Computed values

compound  symmetry  case  functional  remark  result  expt.
Pb2O3 (lead sesquioxide)  P2_1/c  -  optB88-vdW  -  ΔEf -1.13 eV/atom  formation enthalpy = -491.7 kJ/mol (298 K)
CsAg5Te3  P4_2/mnm  -  PBE0  -  calculated Eg 1.35 eV  -
Cs2SO4  Pnma  -  r2SCAN+D3  -  a 8.205 Å; b-axis lattice constant 6.224 Å; length of lattice vector c 10.891 Å  a = 8.218, b = 6.244, c = 10.916 Å (diffraction, on the paper's own axes)
Ag2WO4 (silver tungstate)  Pnn2  -  BEEF-vdW  without LO-TO splitting  maximum zone-center phonon frequency (no LO-TO splitting) 857 1/cm  Ag2WO4 (Fd-3m): highest zone-centre phonon = 912 cm⁻¹ (powder, micro-Raman)
pyrite-type ruthenium disulfide  Pa-3  -  rVV10  -  a 5.719 Å  a = 5.57 Å (laurite, artificial crystals, X-ray diffraction)
trigonal cesium bismuth bromide  -  geometry optimized at the r²SCAN+rVV10 level  G0W0@r2SCAN  -  calculated smallest valence-to-conduction band separation at the same k-point 4.15 eV  optical gap = 2.58 eV (layered vacancy-ordered triple perovskite, powder, 300 K, diffuse reflectance)
L10 NbIr  -  -  optB88-vdW  -  volume 16.1 Å³ per atom  volume = 15.66 Å³/atom (diffraction)
Mn4Nb2O9  P-3c1  -  B3LYP  -  spin magnetic moment of Mn 4.21 μ_B  ordered moment = 5 μB (for Mn, approximate, neutron diffraction)
NaFeO2 (sodium ferrite)  Pna2_1  -  vdW-DF-cx  -  a 5.657 Å; b-axis lattice constant 7.067 Å; length of lattice vector c 5.405 Å  a = 5.672, b = 7.136, c = 5.377 Å (diffraction, on the paper's own axes)
defect chalcopyrite mercury thiogallate  I-4  -  PBE+D3  -  ΔEf -0.58 eV/atom  -
tiemannite (mercury selenide)  -  -  revPBE  without LO-TO splitting  maximum zone-center phonon frequency (no LO-TO splitting) 101 1/cm  highest zone-centre phonon = 132 cm⁻¹ (far-infrared reflectivity)
huebnerite manganese tungstate  -  -  rev-vdW-DF2  without LO-TO splitting  maximum zone-center phonon frequency (no LO-TO splitting) 785 1/cm  highest zone-centre phonon = 885 cm⁻¹ (wolframite, highest Raman-active mode (Ag); infrared modes not listed, Raman spectroscopy)
W5B21  P6_3/m  -  rVV10  -  a 9.009 Å; length of lattice vector c 6.407 Å  -
Be3Mn4Si3O12S  P-43n  -  r2SCAN0  -  ΔEf -2.75 eV/atom  -
CsSbSe2  P21/c  -  LAK  -  calculated smallest valence-to-conduction band separation at the same k-point 1.76 eV  -
chalcopyrite silver gallium selenide  -  -  HSE  -  electronic dielectric constant 6.91  electronic permittivity = 6.8 (chalcopyrite)
K3YF6  P21/c  -  vdW-DF2  -  a 6.387 Å; b-axis lattice constant 6.668 Å; length of lattice vector c 10.980 Å; β 124.21 deg  a = 6.338, b = 6.543 Å (single crystal, single-crystal X-ray diffraction, on the paper's own axes)
Nb5Ga3  I4/mcm  -  LAK  -  a 10.457 Å; length of lattice vector c 5.133 Å  a = 10.301, c = 5.06 Å (diffraction)
barium hexaferrite (BaFe12O19)  -  -  r2SCAN0  -  calculated Eg 4.13 eV  -
FeOCl (iron oxychloride)  Pmmn  -  r2SCAN+D4  in its own antiferromagnetic order  net magnetic moment μ 0.00 μB/atom  -
TaPt3  P21/m  -  MACE-MPA-0 (a learned potential that was trained on PBE), at its own relaxed structure and not DFT's  -  volume 15.8 Å³ per atom  volume = 15.35 Å³/atom (diffraction)
bixbyite gadolinium oxide  -  -  r2SCANh  -  a 10.793 Å  a = 10.813 Å
CdCl2-type cobalt chloride  R-3m  at the r2SCAN+U+rVV10 geometry  r2SCAN with its own U and V  -  spin magnetic moment of Co 2.74 μ_B  ordered moment = 3.1 μB (rhombohedral, for Co, neutron diffraction)
CeS (cerium monosulfide)  Fm-3m  -  r2SCAN0  -  volume 24.4 Å³ per atom  volume = 24.11 Å³/atom (diffraction)
NbPt3  P2_1/m  -  r2SCAN-L  -  ΔEf -0.67 eV/atom  -
xenotime erbium phosphate  -  -  HSEsol  4f levels left out  calculated Eg 8.15 eV  -
zircon-type dysprosium vanadate  -  -  PBE+U  -  a 7.193 Å; length of lattice vector c 6.317 Å  a = 7.143, c = 6.313 Å (zircon)
Cs2Hg6S7  P4_2nm  -  r2SCAN+D3  -  volume 27.4 Å³ per atom  volume = 27.62 Å³/atom (215 K, diffraction)
Ba5(BO3)3F  Pnma  with r2SCAN cell and atomic positions  G0W0 and the Bethe-Salpeter equation, for the lowest exciton, which may be dark or indirect  -  calculated optical bandgap (Eg^opt) 5.76 eV  optical gap = 5.3 eV (orthorhombic, Sr5(BO3)3F type, single crystal, 300 K, optical absorption)
spinel CdCr2S4  Fd-3m  -  r2SCAN+rVV10  -  volume 19.2 Å³ per atom  volume = 19.05 Å³/atom (diffraction)
CdSc2S4  Fd-3m  -  vdW-DF3-opt2  -  a 10.724 Å  a = 10.733 Å (spinel)
V2CAs MAX phase  -  -  optB88-vdW  -  ΔEf -0.57 eV/atom  -